PET-OMat-S (machine-learned potential) run on ordered W₀.₅Mo₀.₅Al₅ [P312] finished: bulk elastic modulus = 143 GPa
PBE run on ordered Sc₀.₅In₀.₅N [Cm], -2.25% uniaxial deformation along [010] finished: maximum first-shell In–neighbour separation r_max = 2.383 angstrom, avg. transverse strain εT = 0.537 %
LDA run on RbBF4 [P4/mbm] (remark: doubtful: it relaxed to a cell whose proportions differ from the given one's by over 8%) finished: directionally averaged hole effective mass (harmonic mean) = 5.277 m₀
PBEsol run on KLaHfNbO6 [F-43m] finished: N(E) within ~0.2 eV of EF = 0.247 states/eV per atom
PBEsol run on TiCrN₂ [P3̄m1], under 15 GPa (remark: doubtful) finished: unit-cell parameter a = 2.716 angstrom, c-axis lattice parameter = 5.193 angstrom, theoretical density = 6.400 g/cm^3, mean nearest-neighbour distance = 2.018 angstrom, average of the 6 shortest interatomic distances from the Cr site = 2.000 angstrom
r2SCAN run on hexagonal close-packed elemental lithium finished: mean atomic volume = 20.7 Å³ per atom [measured: volume = 21.34 Å³/atom (78 K, diffraction)]
PBE run on SnSb₂Te₄, two-dimensional crystal, ε_biax = +0.8% in plane (remark: without LO-TO splitting) finished: top zone-centre optical mode = 160 1/cm
rigid-ion Morse (force field) run on alpha-quartz germanium(IV) oxide, biaxially strained by +0.75% in the (112̄0) plane finished: E_strain = 0.196 meV per atom, mean in-plane stress (negative in compression) = 0.271 GPa
MACE-MPA-0 (machine-learned potential) run on CdPbTe₂ [P3m1] finished: formation energy = -0.35 eV/atom
PBE run on wurtzite cadmium monoxide finished: bulk elastic modulus = 91 GPa [measured: CdO (Fm-3m): bulk modulus = 147 GPa (powder, high-pressure X-ray diffraction)]
PET-OMat-S (machine-learned potential) run on Ge₂As₂Te₅ [P3̄m1], P3̄m1 ordered phase, 43% dissimilar pairs (remark: doubtful: it includes the strain energy of another functional's geometry) finished: formation energy = -0.04 eV/atom
LDA run on ordered Sn₀.₅Ge₀.₅ [P6₃mc] finished: computed Eg = 0.00 eV
GLLB-SC run on BiSbTe₃, two-dimensional crystal finished: computed Eg = 1.45 eV
r2SCAN0 run on Na₂TiO₃ [C2/c] finished: computed Eg = 6.11 eV
MACE-MPA-0 (machine-learned potential) run on MgNbC2 [P4/mmm] finished: elastic stiffness c44 = 74.70 GPa, Poisson's ratio (Hill) = 0.288, vL (polycrystal) = 8.186 km/s, aggregate shear-wave velocity VS = 4.464 km/s, Debye temperature from elastic constants = 659.0 K
SevenNet-l3i5 (machine-learned potential) run on HgSnSeTe [R3m] finished: mean atomic volume = 28.3 Å³ per atom
PBE run on Sr₂BiNbO₆ [P4/mmm] finished: formation energy = -2.24 eV/atom
PET-MAD-S 1.6+D3(BJ) (machine-learned potential) run on Ca₄ZnO₅ [I4/mmm], -3% uniaxial deformation along [001] finished: E_strain = 8.695 meV per atom, uniaxial stress σ (positive in tension) = -7.598 GPa
r2SCAN run on As₂GaAlN₄ [P3m1] (remark: doubtful: the gap is so narrow that the bands may be inverted) finished: electron effective mass = 0.57 m₀
PBEsol run on PtNiGe₂ [Pmc2₁], under uniaxial strain of +2.4% in the [010] direction, other dimensions fixed finished: computed Eg = 0.00 eV
rev-vdW-DF2 run on ordered Sn₀.₂₅Ge₀.₇₅Te [Pm], biaxially strained by -3% in the (001) plane finished: maximum first-shell Sn–neighbour separation r_max = 3.179 angstrom, lattice strain Δd/d0 of the (001) planes = 0.800 %
PBEsol run on CdSe (cadmium(II) selenide) [P6₃mc], fixed CdS cell (remark: without LO-TO splitting) finished: top zone-centre optical mode = 230 1/cm
optB88-vdW run on ZrSiC₂ [P6₃mc] finished: directionally averaged hole effective mass (harmonic mean) = 0.730 m₀
PBE run on Ho₃Fe₂Si₃ [Cmcm] finished: formation energy = -0.68 eV/atom
LDA run on AgP₂VSe₆ [C2] finished: spin polarisation in the vicinity of the Fermi level = 99.96 %, largest on-site spin moment = 1.764 Bohr magnetons
PBEsol run on MnTe [P63/mmc] (remark: not the ground state) finished: N(E) within ~0.2 eV of EF = 0.708 states/eV per atom, spin polarisation in the vicinity of the Fermi level = -26.52 %, largest on-site spin moment = 3.584 Bohr magnetons [measured: MnTe (NiAs type, P63/mmc): ordered moment = 5 μB (for Mn)]
HSE06 run on MgSnCSe [R3m] finished: computed minimum vertical band gap = 0.196 eV
PBE+D3 run on wurtzite GaN [P63mc], +3% biaxial strain in the (11-20) plane finished: E_strain = 22.92 meV per atom, mean in-plane stress (negative in compression) = 10.09 GPa
LDA run on CoAg [R-3m], +2.25% uniaxial strain along [0001] finished: mean atomic volume = 13.4 Å³ per atom
PBEsol run on RuCo2Ni [P3m1] finished: unit-cell parameter a = 2.550 angstrom, c-axis lattice parameter = 7.987 angstrom, theoretical density = 10.25 g/cm^3, mean nearest-neighbour distance = 2.444 angstrom
r2SCAN+D3(BJ) run on HfPtS₄ [P2/m], biaxially strained by +3% in the (100) plane finished: maximum first-shell S–neighbour separation r_max = 2.562 angstrom, lattice strain Δd/d0 of the (100) planes = -2.634 %
LDA run on WReS₂Te₂ [P6̄m2], under 6 GPa finished: N(E) within ~0.2 eV of EF = 0.349 states/eV per atom